When YTiO<sub>2</sub>S [#123] is calculated with MACE-MPA-0 (machine-learned potential), the lowest optical-branch frequency at the BZ center (negative for an imaginary mode) is -252.6 cm-1.
When hexagonal Na<sub>3</sub>Sb (+3% strain applied along the [1-100] axis) is calculated with DFT-PBEsol, the length of lattice vector a is 5.410 angstrom, the c lattice constant is 9.422 angstrom, the volumetric mass density is 2.709 g/cm^3, the nearest-neighbor distance averaged over all atoms is 3.104 angstrom, the minimum first-shell distance around Sb is 3.076 angstrom and the longest Sb–neighbour distance in the first coordination sphere is 3.586 angstrom. Experiment gives unstrained Na3Sb (P63/mmc) a = 5.366 Å and a density of 2.69 g/cm³ (X-ray density).
When Hf<sub>3</sub>Ta<sub>3</sub>BC<sub>5</sub> [#8] is calculated with DFT-PBEsol, the minimum first-shell distance around C is 2.226 angstrom and the longest C–neighbour distance in the first coordination sphere is 2.310 angstrom.
We ran PET-MAD-S 1.6 (machine-learned potential) on rock-salt HfC [#225] (remark: without LO-TO splitting) and found that its highest optical phonon frequency at Γ is 411 cm-1.